## tetragonal Pd₂B (No. 140)
PBEsol results
volume: 11.5 Å³ per atom
experiment: Pd2B (Pnnm): volume 12.47 Å³/atom (diffraction)

## CdSnGe2O7 (C2)
MACE-MPA-0 (machine-learned potential) results
remark: without LO-TO splitting
top optical phonon: 832 cm⁻¹

## orthorhombic WMo (No. 65), (100) in-plane biaxial strain of +1.6%
PBEsol results
density of states within about 0.2 eV of the Fermi level: 0.555 states/eV per atom
mean Fermi velocity: 7.554 10⁵ m/s
mean in-plane stress, positive in tension: 8.416 GPa

## Sn2SeTe3 (P3m1)
LDA results
density of states within about 0.2 eV of the Fermi level: 0.525 states/eV per atom

## tetragonal perovskite barium titanium oxide, uniaxial ε_[001] = +1%, ε_⊥ = 0
GW (G₀W₀@PBEsol) results
computed band gap: 3.43 eV
experiment: unstrained BaTiO3 (tetragonal, P4mm): band gap 3.2 eV (approximate)

## Fe5Mn3 (Im-3m)
MEAM (force field) results
remark: without LO-TO splitting
top optical phonon: 269 cm⁻¹

## AgGaS2 (P-6m2)
r²SCAN+D3(BJ) results
density of states within about 0.2 eV of the Fermi level: 0.345 states/eV per atom

## cubic Si₄Ge₃C (No. 215)
PBEsol results
density of states within about 0.2 eV of the Fermi level: 0.064 states/eV per atom

## tetragonal Zr₄CoAu (No. 97)
PBEsol results
energy of formation: -0.31 eV per atom

## alpha-elemental iron
PBEsol results
elastic Debye temperature: 519.7 K
experiment: Debye temperature 453 K (calorimetric, fit to whole heat capacity curve)

## CdMnS2 (Cm), -1.6% uniaxial strain along [010]
PET-OMat-S (machine-learned potential) results
volume: 24.0 Å³ per atom

## trigonal Ga₂NP (No. 164), P = 3 GPa
rVV10 results
lattice constant a: 3.241 Å
lattice constant c: 14.91 Å
density: 4.516 g/cm³
mean distance to the nearest neighbour: 2.146 Å
shortest distance from N to its first shell of neighbours: 1.871 Å
longest distance from N to its first shell of neighbours: 1.871 Å

## trigonal PbBrI (No. 156), (0001) in-plane biaxial strain of +0.8%
r²SCANh results
computed smallest direct gap: 3.275 eV

## orthorhombic BaCd₂Sb₂ (No. 36), fixed BaCa₂Sb₂ cell
PBE+D3 results
computed band gap: 0.00 eV

## orthorhombic YSc₂Ga₂N₅ (No. 44)
r²SCAN results
longest distance from Y to its first shell of neighbours: 2.398 Å

## rhombohedral HgZnSe₂ (No. 160)
PET-OMat-S (machine-learned potential) results
remark: without LO-TO splitting
top optical phonon: 194 cm⁻¹

## monoclinic Pt₂PdNiGe₄ (No. 6)
r²SCAN results
density of states within about 0.2 eV of the Fermi level: 0.265 states/eV per atom

## tetragonal barium ferroniobate (Ba₂FeNbO₆) (No. 123)
PBEsol results
energy of formation: -2.60 eV per atom

## rhombohedral BaLa₂TiO₆ (No. 155)
PET-MAD-S 1.6+D3(BJ) (machine-learned potential) results
volume: 17.6 Å³ per atom

## anatase (titanium(IV) oxide), (001) in-plane biaxial strain of -2%
PBEsol results
lowest optical phonon at the zone centre (negative if imaginary): 144.1 cm⁻¹
mean electronic relative permittivity: 6.622
long-wavelength refractive index (mean over directions): 2.573
birefringence (extraordinary less ordinary index): -0.127
experiment: unstrained TiO2 (anatase, I41/amd): electronic permittivity 6.25 (at 600 nm), refractive index 2.524 (at 589 nm, mean of principal indices), size of the birefringence 0.073 (at 589 nm, uniaxial negative)

## SbFeO3 (R3c), +2.25% shear strain between [11-20] and [0001]
PBE results
net moment: 0.00 μB per atom

## orthorhombic La₂BiAl₃O₉ (No. 65)
SevenNet-0 (machine-learned potential) results
volume: 11.0 Å³ per atom

## MgCdS2 (R3m)
PBEsol results
remark: without LO-TO splitting
top optical phonon: 335 cm⁻¹

## tetragonal InPS₄ (No. 82), -1.5% [001] uniaxial strain
PBEsol results
lattice constant a: 5.680 Å
lattice constant c: 8.823 Å
density: 3.197 g/cm³
mean distance to the nearest neighbour: 2.128 Å
shortest distance from P to its first shell of neighbours: 2.055 Å
longest distance from P to its first shell of neighbours: 2.055 Å
experiment: unstrained InPS4 (tetragonal, I-4): a = 5.59 Å, density 3.16 g/cm³

## tetragonal SrCaTi₂O₆ (No. 123)
r²SCAN results
remark: doubtful
hole mass (harmonic mean over directions): 1.156 m_e

## osbornite (titanium(III) nitride)
PBEsol results
density: 5.528 g/cm³
mean distance to the nearest neighbour: 2.102 Å
lattice constant a: 4.205 Å
mean distance from the Ti site to its 6 nearest neighbours: 2.102 Å
experiment: density 5.4 g/cm³ (face-centred cubic, 298 K), a = 4.24 Å

## hexagonal SbVS₄ (No. 194), moments aligned ferromagnetically
LDA results
remark: doubtful: it includes the strain energy of another functional's geometry
energy of formation: -0.52 eV per atom

## CuFeV4O12 (P-1), -0.5% uniaxial strain along [100]
CHGNet 0.3.0 (machine-learned potential) results
energy relative to the unstrained cell: 0.038 meV/atom
uniaxial stress, positive in tension: -0.132 GPa

## SrCaTiSnO6 (Pmmm), at 2.5 GPa
PBEsol results
lattice constant a: 3.947 Å
lattice constant b: 5.555 Å
lattice constant c: 5.570 Å
density: 5.306 g/cm³
mean distance to the nearest neighbour: 2.108 Å
shortest distance from Sr to its first shell of neighbours: 2.778 Å

## SnSSe (P-3m1), -1.6% biaxial strain in the (0001) plane
LDA results
energy relative to the unstrained cell: 5.456 meV/atom
mean in-plane stress, positive in tension: -2.338 GPa

## InAlPSb (Pmm2), +1.5% biaxial strain in the (010) plane
r²SCAN results
energy relative to the unstrained cell: 4.680 meV/atom
mean in-plane stress, positive in tension: 1.818 GPa

## covellite cupric sulfide (No. 194)
MACE-MPA-0 (machine-learned potential) results
volume: 17.1 Å³ per atom
experiment: volume 16.82 Å³/atom (55 K, diffraction)